| crystal | symmetry | functional | volume in the random-phase approximation [A^3/atom] | measured |
|---|---|---|---|---|
| Na2UO4 | Pccn | the RPA on the volume (on PBEsol's orbitals) | 15.06 | volume = 14.49 Å³/atom (diffraction) |
| Al4CO4 | Cmc21 | the RPA on the volume (on r2SCAN's orbitals) | 12.55 | volume = 12.46 Å³/atom (diffraction) |
| trigonal Mo2SeS3 | P3m1, trigonal | the RPA on the volume (on r2SCAN's orbitals) | 18.48 | - |
| LaAuO2 | P63/mmc | the RPA on the volume (on r2SCAN's orbitals) | 19.36 | - |
| triclinic Li2SbS3 | P-1, triclinic | the RPA on the volume (on r2SCAN's orbitals) | 20.92 | - |
| rhombohedral LiScSe2 | R-3m, rhombohedral | the RPA on the volume (on r2SCAN's orbitals) | 20.28 | - |
| cubic MgCd3S4 | P-43m, cubic | the RPA on the volume (on r2SCAN's orbitals) | 24.27 | - |
| hexagonal ThNi2H6 | P6/mmm, hexagonal | the RPA on the volume (on r2SCAN's orbitals) | 7.92 | - |
| rhombohedral Hf4BN2 | R-3m, rhombohedral | the RPA on the volume (on r2SCAN's orbitals) | 13.81 | - |
| Na6Ca3U2O12 | C2 | the RPA on the volume (on PBEsol's orbitals) | 14.23 | - |
| orthorhombic trimagnesium diborate (Mg3(BO3)2) | Pnnm, orthorhombic | the RPA on the volume (on r2SCAN's orbitals) | 9.27 | volume = 9.29 Å³/atom (diffraction) |
| monoclinic silicon diphosphate (SiP2O7) | P21/c, monoclinic | the RPA on the volume (on r2SCAN's orbitals) | 9.42 | SiP2O7 (P63): volume = 11.48 Å³/atom (diffraction) |
| monoclinic Li2SO4·H2O | P21, monoclinic | the RPA on the volume (on r2SCAN's orbitals) | 10.16 | volume = 10.33 Å³/atom (diffraction) |
| Bi2AsS | R-3m | the RPA on the volume (on r2SCAN's orbitals) | 25.64 | - |
| orthorhombic ScNiH3 | Cmcm, orthorhombic | the RPA on the volume (on r2SCAN's orbitals) | 7.93 | - |
| ThNbC2 | R-3m | the RPA on the volume (on r2SCAN's orbitals) | 14.58 | - |
| cubic AlZr4N3 | Pm-3m, cubic | the RPA on the volume (on r2SCAN's orbitals) | 14.05 | - |
| tetragonal AgHg2AlTe4 | I-42m, tetragonal | the RPA on the volume (on r2SCAN's orbitals) | 32.57 | - |
| tetragonal NaGeBO4 | I-4, tetragonal | the RPA on the volume (on PBEsol's orbitals) | 11.43 | - |
| monoclinic K2PbIn2O6 | C2/m, monoclinic | the RPA on the volume (on r2SCAN's orbitals) | 15.90 | - |
| orthorhombic Cd2ZnSe3 | Imm2, orthorhombic | the RPA on the volume (on r2SCAN's orbitals) | 26.37 | - |
| hexagonal magnesium boronitride | - | the RPA on the volume (on r2SCAN's orbitals) | 12.38 | volume = 12.46 Å³/atom (diffraction) |
| trigonal W2TeS3 | P3m1, trigonal | the RPA on the volume (on r2SCAN's orbitals) | 19.50 | - |
| orthorhombic ZrCuAl | Imma, orthorhombic | the RPA on the volume (on r2SCAN's orbitals) | 16.18 | - |
| tetragonal silver gallium ditelluride (AgGaTe2) | I-42d, tetragonal | the RPA on the volume (on r2SCAN's orbitals) | 30.25 | volume = 29.51 Å³/atom (diffraction) |
| rhombohedral TiNbC2 | R-3m, rhombohedral | the RPA on the volume (on r2SCAN's orbitals) | 10.64 | - |
| orthorhombic RbLiCl2 | Cmcm, orthorhombic | the RPA on the volume (on r2SCAN's orbitals) | 25.90 | - |
| LiBeAs | P4/nmm | the RPA on the volume (on r2SCAN's orbitals) | 14.44 | volume = 14.57 Å³/atom (diffraction) |
| monoclinic AuGaSe2 | Cc, monoclinic | the RPA on the volume (on r2SCAN's orbitals) | 23.95 | - |